compound & symmetry & case & theory & result & measured \\
\hline
C9H9ClO3 & P21 & at 1.5 GPa & r2SCAN+D3(BJ) & cell parameter a 5.949 Å; b-axis lattice constant 6.632 Å; mass density 1.681 g/cc; average nearest-neighbor distance ⟨d_NN⟩ 1.159 Å; smallest first-neighbour distance of hydrogen 1.014 Å; distance from H to its farthest first-shell neighbor 1.090 Å & C9H9ClO3 (P21): a = 6.377, b = 6.972, c = 10.514 Å (122 K, on the paper's own axes) \\
Cu2ZnO4 & I41/a & - & r2SCAN & cell parameter a 5.348 Å; c-axis lattice parameter 9.499 Å; mass density 6.270 g/cc; average nearest-neighbor distance ⟨d_NN⟩ 1.872 Å; shortest Cu–X distance (X any atom) 1.828 Å & - \\
delta-Pd₂Al₃ & - & - & r2SCAN & cell parameter a 4.218 Å; c-axis lattice parameter 5.158 Å; mass density 6.138 g/cc; average nearest-neighbor distance ⟨d_NN⟩ 2.530 Å; smallest first-neighbour distance of aluminum 2.521 Å; distance from Al to its farthest first-shell neighbor 3.045 Å & a = 4.227, c = 5.167 Å, density = 6.132 g/cm³ (X-ray) \\
ordered Mg₀.₅Zn₀.₅O & #12 & +1.5% biaxial strain in the (001) plane & r2SCAN & cell parameter a 19.94 Å; b-axis lattice constant 3.043 Å; c-axis lattice parameter 5.137 Å; mass density 5.203 g/cc; average nearest-neighbor distance ⟨d_NN⟩ 2.108 Å; smallest first-neighbour distance of zinc 2.117 Å & - \\
Zn₃WN₄ & #121 & - & PBEsol & cell parameter a 4.604 Å; c-axis lattice parameter 9.100 Å; mass density 7.507 g/cc; average nearest-neighbor distance ⟨d_NN⟩ 1.933 Å & - \\
ordered AlP₀.₅Sb₀.₅ & #26 & - & HSE06 & cell parameter a 4.095 Å; b-axis lattice constant 7.109 Å; c-axis lattice parameter 6.740 Å; mass density 3.499 g/cc; average nearest-neighbor distance ⟨d_NN⟩ 2.449 Å & - \\
ZrHf₂SeS₅ & #8 & - & r2SCAN+rVV10 & cell parameter a 6.338 Å; b-axis lattice constant 10.98 Å; c-axis lattice parameter 5.949 Å; mass density 5.513 g/cc; average nearest-neighbor distance ⟨d_NN⟩ 2.551 Å; lattice parameter β (conventional cell) 90.06 degrees & - \\
UAsTe & #129 & +3% biaxial strain in the (001) plane & PBEsol & cell parameter a 4.194 Å; c-axis lattice parameter 8.329 Å; mass density 9.988 g/cc; average nearest-neighbor distance ⟨d_NN⟩ 3.003 Å; smallest first-neighbour distance of arsenic 2.942 Å; distance from As to its farthest first-shell neighbor 2.965 Å & unstrained UAsTe (UGeTe type, I4/mmm): density = 9.836 g/cm³ (X-ray diffraction); unstrained UAsTe (P4/nmm): a = 4.167, c = 8.764 Å (diffraction) \\